First-principles data

| compound | space group | system | method | remark | result | experimental value |
|---|---|---|---|---|---|---|
| trigonal MoNbS$_{8}$W$_{2}$ | P3m1 | under uniaxial strain of -1.2% in the [1$\bar{1}$00] direction | rVV10 | - | V/N 18.8 Å³/atom | - |
| tetragonal CoInRhTi | I$\bar{4}$m2 | - | HSE06 hybrid DFT | doubtful: it includes the strain energy of another functional's geometry | E$_{form}$ -0.68 eV/atom | - |
| triclinic C$_{2}$H$_{7}$N$_{3}$S$_{2}$ | P$\bar{1}$ | under 1 GPa pressure | r2SCAN+rVV10 | - | V/N 9.2 Å³/atom | - |
| cubic C$_{3}$Y$_{4}$ | I$\bar{4}$3d | under 3 GPa pressure | evGW@r2SCAN | - | theoretical electronic band gap 0.79 eV | - |
| orthorhombic AgInTe$_{2}$ | Pca2$_{1}$ | - | mBJ | - | harmonic average of the effective mass of holes over crystal directions 0.418 m0; median of the energy distribution of optical transitions 3.503 eV | - |
| orthorhombic BeMg$_{2}$Te$_{3}$ | Cmc2$_{1}$ | - | HSE06 hybrid DFT | - | theoretical E$_{g}$ (direct) 3.511 eV; median of the energy distribution of optical transitions 5.777 eV | - |
| cubic O$_{6}$Pb$_{3}$W | Fm$\bar{3}$m | under 3 GPa pressure | DFT-LDA | - | V/N 14.8 Å³/atom | - |
| tetragonal AlO$_{6}$Sr$_{2}$Ta | P4/mmm | P4/mmm-ordered, unlike-pair fraction 67% | DD-RSH-CAM | - | theoretical electronic band gap 5.28 eV | - |
| trigonal Cu$_{5}$In$_{4}$Pt | P3m1 | using the PtCu$_{5}$Al$_{4}$ cell parameters | HSE06 hybrid DFT | - | N(E) within ~0.2 eV of E$_{F}$ 0.246 states/eV per atom | - |
| RaCr2Bi2 | I4/mmm | +2% biaxial strain in the (110) plane | DFT (PBEsol) | - | ε$_{⊥}$ (normal to the (110) plane) -1.911 % | - |
| cubic NiPt$_{3}$Si$_{8}$ | Pm$\bar{3}$m | +2.4% (110) biaxial strain, out-of-plane dimension fixed | DFT (PBEsol) | - | theoretical electronic band gap 0.00 eV | - |
| cubic MgPb$_{3}$Se$_{4}$ | P$\bar{4}$3m | - | mBEEF | - | harmonic average of the effective mass of holes over crystal directions 0.568 m0 | - |
| FeCo5Ga2 | I4/mmm | - | DFT (PBEsol) | - | V/N 11.1 Å³/atom | - |
| orthorhombic Pt$_{4}$Si$_{4}$TiZr$_{2}$ | Immm | under uniaxial strain of +1.2% in the [010] direction | r2SCAN+SOC | - | N(E) within ~0.4 eV of E$_{F}$ 0.347 states/eV per atom | - |
| orthorhombic AlAs | Cmcm | - | WC | - | V/N 18.2 Å³/atom | AlAs (F-43m): volume 22.67 Å³/atom (diffraction) |
| tetragonal Ge$_{2}$HfO$_{8}$Ti | I$\bar{4}$ | +1.6% (001) biaxial strain | vdW-DF2 | - | theoretical E$_{g}$ (direct) 2.296 eV | - |